Crystal & Symmetry & Case & Method & Remark & Result & experimental value \\
\hline
ordered In₀.₅Ga₀.₅P & P3m1 & - & PBEsol & - & lowest zone-center optical phonon frequency (negative if imaginary) 59.87 cm-1 & - \\
ordered W₀.₂₅Mo₀.₇₅S₂ & Pmm2 & (010)-plane biaxial strain: +2% & HSE06@PBE & - & calculated E_g^dir 1.831 eV & - \\
InAlPAs & R3m & under biaxial strain of +2% in the (101̄0) plane, other dimensions fixed & LDA & - & calculated E_g^dir 0.457 eV & - \\
SrAuAs & P6₃/mmc & (101̄0)-plane biaxial strain: -1.5% & PBE & - & lowest zone-center optical phonon frequency (negative if imaginary) 50.02 cm-1 & - \\
fluorite SrCl2 & Fm-3m & on the lattice of BaCl2 & PBEsol & doubtful & average electron effective mass 0.39 mₑ & - \\
B2NAs & P-4m2 & -1% biaxial strain in the (110) plane & PBEsol & - & total energy per atom referenced to zero strain 2.778 meV/atom; average in-plane normal stress (+ tensile, − compressive) -4.664 GPa & - \\
Sn4S5Se2Te & Cm & +0.75% biaxial strain in the (001) plane & r2SCAN & - & total energy per atom referenced to zero strain 0.800 meV/atom; average in-plane normal stress (+ tensile, − compressive) 0.712 GPa & - \\
TiHfCo₂Si₂ & P2₁/m & - & PBE & - & heat of formation -0.8 eV atom⁻¹ & - \\
ZnBi₂GeO₆ & R3 & - & MACE-MPA-0 (machine-learned potential) & - & heat of formation -1.5 eV atom⁻¹ & - \\
2H-SnS₂ & - & (0001)-plane biaxial strain: -1.6% & LDA & - & total energy per atom referenced to zero strain 5.568 meV/atom; average in-plane normal stress (+ tensile, − compressive) -2.622 GPa & - \\
MnO2 & Pnnm & - & MACE-MPA-0 (machine-learned potential) & - & average volume per atom 10 Å3/atom & MnO2 (P42/mnm): volume = 9.30 Å³/atom (diffraction) \\
seifertite (SiO₂) & - & - & PBEsol & - & average volume per atom 8 Å3/atom & SiO2 (P3121): volume = 12.58 Å³/atom (diffraction) \\
CsPbClBr2 & P4/mmm & -3% uniaxial strain along [100] & PBE & - & average volume per atom 41 Å3/atom & - \\
KAlH₄ & I4̄m2 & - & PBE & - & average volume per atom 16 Å3/atom & KAlH4 (I41/a): volume = 15.62 Å³/atom (diffraction) \\
CdZn3S2Se2 & R3m & -1.2% biaxial strain in the (11-20) plane & r2SCAN & without LO-TO splitting & top zone-centre optical mode 341 cm-1 & - \\
beta-Li₃PO₄ & - & under biaxial strain of +1.5% in the (100) plane, other dimensions fixed & PET-MAD-S 1.6 (machine-learned potential) & - & total energy per atom referenced to zero strain 2.306 meV/atom; average in-plane normal stress (+ tensile, − compressive) 2.488 GPa & - \\